{"compound": "As2 Cr1 Mg2 O9", "space_group": "Iba2", "method": "DFT (r2SCAN)", "magnetic moment [μ_B/atom]": 0.1}
{"compound": "In1 S3 Sb1", "system": "sheet, on the lattice of BiSbS3", "method": "rSCAN", "calculated electronic band gap [eV]": 1.1}
{"compound": "Ag3 Bi2 Sb1 Se6", "space_group": "P3̄m1", "method": "DFT (r2SCAN)", "atomic volume [A^3/atom]": 24}
{"compound": "C3 Ge3 Hf1 Pb5", "space_group": "P3m1", "system": "at 2 GPa", "method": "DFT (PBEsol)", "atomic volume [A^3/atom]": 22}
{"compound": "Be3GaPBi2", "space_group": "P-6m2", "system": "on the lattice of Be3InPBi2", "method": "DFT (PBEsol)", "electronic DOS in a window of about ±0.2 eV centered on the Fermi energy [states/eV per atom]": 0.375}
{"compound": "Ba2 O3 Pd1", "space_group": "Immm", "system": "+3% biaxial strain in the (001) plane", "method": "rVV10", "electronic DOS in a window of about ±0.2 eV centered on the Fermi energy [states/eV per atom]": 0.160}
{"compound": "Mn6Co2CN", "space_group": "P4/mmm", "method": "PET-OMat-S (machine-learned potential)", "heat of formation [eV/atom]": -0.1}
{"compound": "As1 Hg2 I1", "space_group": "P3m1", "method": "DFT (PBEsol)", "electronic DOS in a window of about ±0.2 eV centered on the Fermi energy [states/eV per atom]": 0.307, "average band velocity magnitude at E_F [10⁵ m/s]": 6.662}
{"compound": "ordered W₀.₅Mo₀.₅N", "space_group": "Imm2", "system": "-1% uniaxial strain along [100]", "method": "SevenNet-l3i5 (machine-learned potential)", "E_strain [meV per atom]": 1.184, "uniaxial stress σ (positive in tension) [GPa]": -3.742}
{"compound": "Hg1 Sb1 Se2", "space_group": "R3̄m", "method": "DFT (PBEsol)", "atomic volume [A^3/atom]": 25}
{"compound": "As2 Ga1 In2 P1", "space_group": "Imm2", "method": "SevenNet-0 (machine-learned potential)", "remark": "without LO-TO splitting", "ω_max(Γ) [1/cm]": 299}
{"compound": "PbFCl-type LaOI", "method": "DFT (PBE)", "lowest Γ-point phonon frequency excluding acoustic modes (imaginary reported as negative) [1/cm]": 49.01, "direction-averaged optical dielectric constant": 4.243, "directionally averaged long-wavelength refractive index": 2.060, "extraordinary minus ordinary refractive index": -0.267}
{"compound": "ordered Ga₀.₁₂₅Al₀.₈₇₅As", "space_group": "C2/m", "system": "-2.25% uniaxial strain along [100]", "method": "DFT (PBEsol)", "electronic DOS in a window of about ±0.4 eV centered on the Fermi energy [states/eV per atom]": 0.220, "E_strain [meV per atom]": 4.168, "uniaxial stress σ (positive in tension) [GPa]": -3.318}
{"compound": "alpha-CsSnI3", "space_group": "Pm-3m", "system": "+2% uniaxial strain along [001], other dimensions held", "method": "DFT (PBEsol)", "remark": "doubtful", "E_strain [meV per atom]": 2.322}
{"compound": "CuInC2O6", "space_group": "R-3", "system": "at 1.5 GPa", "method": "DFT (PBEsol)", "calculated electronic band gap [eV]": 0.3}
{"compound": "Ba2 In2 O5", "space_group": "Ima2", "system": "-2.25% uniaxial strain along [100]", "experimental value": "unstrained Ba2 In2 O5 (Ima2): volume 16.97 Å³/atom (diffraction)", "method": "PET-MAD-S 1.6 (machine-learned potential)", "atomic volume [A^3/atom]": 17}
{"compound": "HfCrSb2", "space_group": "P-3m1", "method": "DFT (LDA)", "atomic volume [A^3/atom]": 21}
{"compound": "B1 ZrN", "experimental value": "shear modulus 153 GPa (rock salt, average shear modulus), Young's modulus 500 GPa (cubic), C11 471 GPa (295 K, neutron scattering), C12 88 GPa (295 K, neutron scattering)", "method": "DFT (PBE)", "D(E_F) [states/eV per atom]": 0.348, "average band velocity magnitude at E_F [10⁵ m/s]": 9.903, "modulus of rigidity (Hill average) [GPa]": 152.6, "Hill Young's modulus E_H [GPa]": 380.5, "elastic modulus C11 [GPa]": 533.4, "elastic modulus C12 [GPa]": 109.2}
{"compound": "Ga1 In1 N1 Sb1", "space_group": "Cm", "method": "DFT (r2SCAN)", "electronic DOS in a window of about ±0.2 eV centered on the Fermi energy [states/eV per atom]": 0.222}
{"compound": "Cr3Si", "space_group": "Fm-3m", "system": "+2% biaxial strain in the (110) plane", "experimental value": "unstrained Cr3Si (Pm-3n): volume 11.81 Å³/atom (diffraction)", "method": "MACE-MPA-0 (machine-learned potential)", "atomic volume [A^3/atom]": 12}
{"compound": "Cl4 Hf1", "space_group": "P2/c", "system": "-1% uniaxial strain along [001]", "experimental value": "Cl4 Hf1 (P2/c): a = 6.327, b = 7.377, c = 6.2 Å (diffraction, on the paper's own axes); unstrained Cl4 Hf1 (P2/c): density 3.9 g/cm³", "method": "PBE+D3(BJ)", "lattice parameter along the a axis [Å]": 6.293, "unit-cell parameter b [Å]": 7.423, "lattice constant c [Å]": 6.113, "calculated density [g cm⁻³]": 3.918, "mean NN distance [Å]": 2.374, "min. Hf–1NN distance [Å]": 2.308}
{"compound": "Zr2Mo3C3Sn2", "space_group": "P3m1", "method": "rev-vdW-DF2", "electronic DOS in a window of about ±0.2 eV centered on the Fermi energy [states/eV per atom]": 0.668}
{"compound": "Ag1 Mn2 Zn1", "space_group": "P4/mmm", "method": "DFT (PBEsol)", "electronic DOS in a window of about ±0.4 eV centered on the Fermi energy [states/eV per atom]": 0.689, "largest local magnetic moment (spin contribution) [Bohr magnetons]": 3.389}
{"compound": "Co2 Ni2 Pb3 Sb9", "space_group": "Cm", "method": "DFT (PBE)", "magnetic moment [μ_B/atom]": 0.0}
{"compound": "ordered ZnS₀.₅Te₀.₅", "space_group": "P4̄m2", "system": "-2.25% biaxial strain in the (110) plane", "experimental value": "unstrained ZnS0.5Te0.5 (alloy): band gap 2.36 eV", "method": "PBE0@PBE", "calculated electronic band gap [eV]": 2.5}
{"compound": "Co1 O3 Sc1", "space_group": "P4mm", "system": "at 3 GPa", "method": "DFT (PBE)", "electronic DOS in a window of about ±0.2 eV centered on the Fermi energy [states/eV per atom]": 0.405, "largest local magnetic moment (spin contribution) [Bohr magnetons]": 1.616}
{"compound": "Ge3Sn", "space_group": "P3m1", "method": "RPBE", "calculated electronic band gap [eV]": 0.0}
{"compound": "C2 Pb1 Ti4 Zn1", "space_group": "P6̄m2", "system": "-3% uniaxial strain along [11-20], other dimensions held", "method": "DFT (PBE)", "mean NN distance [Å]": 2.314, "min. Ti–1NN distance [Å]": 2.102, "d_max from Ti to its first coordination shell [Å]": 2.137}
{"compound": "C5 Hf1 Si4", "space_group": "I4̄m2", "method": "TASK", "remark": "doubtful", "hole effective mass (harmonic mean over directions) [m_e]": 0.615}
{"compound": "TaNbN2", "space_group": "P-6", "system": "+3% uniaxial strain along [0001]", "method": "DFT (PBE)", "electronic DOS in a window of about ±0.4 eV centered on the Fermi energy [states/eV per atom]": 0.149, "E_strain [meV per atom]": 16.83, "uniaxial stress σ (positive in tension) [GPa]": 14.92}
{"compound": "In1 Li1 S2", "space_group": "Pna2₁", "method": "MACE-MPA-0 (machine-learned potential)", "lowest Γ-point phonon frequency excluding acoustic modes (imaginary reported as negative) [1/cm]": 55.44}
{"compound": "ordered BaZr₀.₅Ti₀.₅O₃", "space_group": "P4/mmm", "system": "+1% uniaxial strain along [001], other dimensions held", "method": "DFT (PBEsol)", "remark": "doubtful", "average electron effective mass [m_e]": 0.67}